Simulation summary

PBEsol predicts that Ca₂CdZnSe₄ (Pmm2) has an atomic volume of 29.6 Å3/atom.
EV93 gives CuCd₅ (P4/mmm) an electronic density of states near the Fermi level (within about 0.4 eV) of 0.356 states/eV per atom.
MACE-MPA-0 (machine-learned potential) gives HfTiPd₂Ni₂Al₂ (P4̄m2) (1 + 1 superlattice) an atomic volume of 14.7 Å3/atom.
SevenNet-0 (machine-learned potential) gives A-type yttria (P3̄m1) a K_0 of 141 GPa. As measured, Y2O3 (C-type cubic bixbyite, Ia-3) has a bulk modulus of 147 GPa (powder, high-pressure XRD).
PBEsol gives TiNb₂Mo₃ (Cmmm) an electronic density of states near the Fermi level (within about 0.4 eV) of 1.022 states/eV per atom.
vdW-DF3-opt2 gives HfTi2AlN (Cmcm) (remark: doubtful: it includes the strain energy of another functional's geometry) a formation energy per atom of -1.08 eV/atom.
PET-OMat-S (machine-learned potential) predicts that CrWB₈ (P2/m) (1 + 1 superlattice) has a Debye temperature from elastic wave velocities of 937.6 K.
HSE06 predicts that Pd₄CoNi (P4/nmm) has an electronic density of states near the Fermi level (within about 0.4 eV) of 0.318 states/eV per atom, a spin polarisation in the vicinity of the Fermi level of -36.78 % and a max. atomic spin moment m_s of 2.427 μB.
LDA predicts that Mg₃ZnS₂Te₂ (Pmm2) (remark: doubtful) has a m_h* (harmonic average over directions) of 0.560 m_e.
LDA gives PdAu (R3̄m) (4 + 4 superlattice) an atomic volume of 15.5 Å3/atom.
SevenNet-0 (machine-learned potential) gives Sc₄CoZnAlGa (R3̄m) (2 + 2 superlattice) an arithmetic mean of the Voigt and Reuss shear moduli of 19.57 GPa, a VRH-averaged elastic modulus E of 54.15 GPa, an elastic stiffness constant C11 of 107.7 GPa, an elastic stiffness constant C12 of 64.35 GPa, an elastic stiffness constant C13 of 59.12 GPa and an elastic stiffness constant C33 of 118.0 GPa.
r2SCAN predicts that Cu₂GeSTe₂ (Imm2) has a formation energy per atom of -0.18 eV/atom.
PBEsol gives PtNi₄ (I4/m) a reflectivity at 589 nm of 69.67 %, a refractive index n (λ = 589 nm) of 2.366, an extinction coefficient at 589 nm of 4.458, a refractive index n (λ = 193 nm) of 1.357 and an extinction coefficient at 193 nm of 1.854.
HSE06+D3 predicts that a 2D sheet of germanium phosphide (two layers, parallel, P over Ge) has a calculated VBM–CBM gap of 1.36 eV.
r2SCAN predicts that SrCo₂Ga (Pmmn) has a formation energy per atom of -0.13 eV/atom.
PBEsol+DMFT gives NaCuMnTeSe (P3m1) (1 + 1 superlattice) a maximum long-time d-shell magnetic moment in the paramagnetic phase of 4.795 μB and a largest instantaneous d-shell magnetic moment of 4.817 μB.